Simulation summary

TaW2Nb in Pmmm / GGA-PBEsol / density of states within about 0.2 eV of the Fermi level 0.659 states/eV per atom / mean Fermi velocity 6.965 10⁵ m/s / shear modulus (Hill average) 81.97 GPa / Young's modulus (Hill average) 222.4 GPa / Poisson's ratio (Hill average) 0.357 / longitudinal speed of sound in a polycrystal 4.769 km/s
hcp Li in P63/mmc / GGA-PBEsol / density of states within about 0.2 eV of the Fermi level 0.493 states/eV per atom / mean Fermi velocity 7.626 10⁵ m/s / shear modulus (Hill average) 4.73 GPa / Young's modulus (Hill average) 12.72 GPa / elastic constant C11 21.19 GPa / elastic constant C12 15.50 GPa [lab value: Li (Im-3m): shear modulus = 4.24 GPa, Young's modulus = 11.8 GPa]
omeiite (OsAs2) in Pnnm / GW (G₀W₀@PBE) / theoretical band gap 1.0 eV [lab value: optical gap = 0.9 eV (300 K, direct)]
cubic CdTe / r²SCAN / volume 35 Å³ per atom [lab value: volume = 34.01 Å³/atom (diffraction)]
zincblende BeS in F-43m, under 9 GPa / GW (G₀W₀@PBE) / theoretical smallest direct gap 7.267 eV
rocksalt MgSe in Fm-3m / r²SCAN / volume 20 Å³ per atom
Cd2SSe in P-4m2, -1% uniaxial strain along [001] / WC / hole mass (harmonic mean over directions) 0.190 m_e
antifluorite Li2Se in Fm-3m, under 3 GPa / r2SCAN+D4 / hole mass (harmonic mean over directions) 0.589 m_e